Task: estimate the HSE06+D3(BJ) result for niobium disulfide [R-3m].
Answer: lowest zone-center optical phonon frequency (negative if imaginary) 238.3 cm-1

Q: What does PET-OMAD-S (machine-learned potential) give for K2YTlI6 [R3]?
A: The volume per atom is 45.1 Å^3/atom.

Experimentally, GaN (P63mc) has a volume of 11.52 Å³/atom (diffraction).
Q: What does TM give for NaCl-type gallium nitride?
A: The volume per atom is 9.5 Å^3/atom.

Task: estimate the SevenNet-0 (machine-learned potential) result for fcc erbium dihydride (+2% (110) biaxial strain).
Answer: strain energy E_s 3.541 meV atom⁻¹ and average in-plane stress (σ_xx + σ_yy)/2 (tensile > 0) 2.547 GPa

Task: estimate the rVV10 result for ZrTiSnTe6 [P3m1].
Answer: lowest zone-center optical phonon frequency (negative if imaginary) 15.70 cm-1

Task: estimate the PET-OMAD-S (machine-learned potential) result for NaCaCdBi [F-43m].
Answer: arithmetic mean of the Voigt and Reuss shear moduli 16.91 GPa, VRH Young's modulus 42.86 GPa, single-crystal elastic constant C11 48.06 GPa, single-crystal elastic constant C12 22.08 GPa, single-crystal elastic constant C44 20.17 GPa and Poisson's ratio (Voigt–Reuss–Hill average) 0.268

Q: What does LAK give for Na2SeS [P63mc]?
A: The formation energy is -1.02 eV/atom.

Task: estimate the vdW-DF-cx result for K4Na3LiS2Se2 [Fmm2].
Answer: volume per atom 26.6 Å^3/atom

Q: What does r2SCAN meta-GGA give for SrPdSn2Si [I4mm]?
A: The DOS near E_F (about ±0.2 eV) is 0.297 states/eV per atom.

Experiment gives MgB2 (P6/mmm) a plasma energy of 6.3 eV (in the basal plane, 295 K, ellipsometry and reflectivity) and a plasma energy of 6.3 eV (roughly, along c, from the spectral weight below 1.7 eV, at room temperature, by ellipsometry and reflectivity, on a single crystal).
Q: What does DFT-LDA give for AlB2-type MgB2 [P6/mmm]?
A: The DOS near E_F (about ±0.4 eV) is 0.226 states/eV per atom, the free-carrier plasma energy averaged over all directions is 7.161 eV, the ħω_p,ab is 7.279 eV, the c-axis Drude plasma frequency is 6.921 eV, the (ρλ)_avg over directions is 8.874 10⁻¹⁶ Ω m² and the (ρλ)_ab is 8.305 10⁻¹⁶ Ω m².

Q: What does DFT (PBEsol) give for RuIn3 [P42/mnm] (+1.6% axial strain in the [110] direction)?
A: The strain energy E_s is 2.300 meV atom⁻¹ and the uniaxial normal stress (compression negative) is 2.069 GPa.

Task: estimate the DFT (PBEsol) result for K2PdS2 [Immm] (remark: without LO-TO splitting).
Answer: ω_max(Γ) 323 cm-1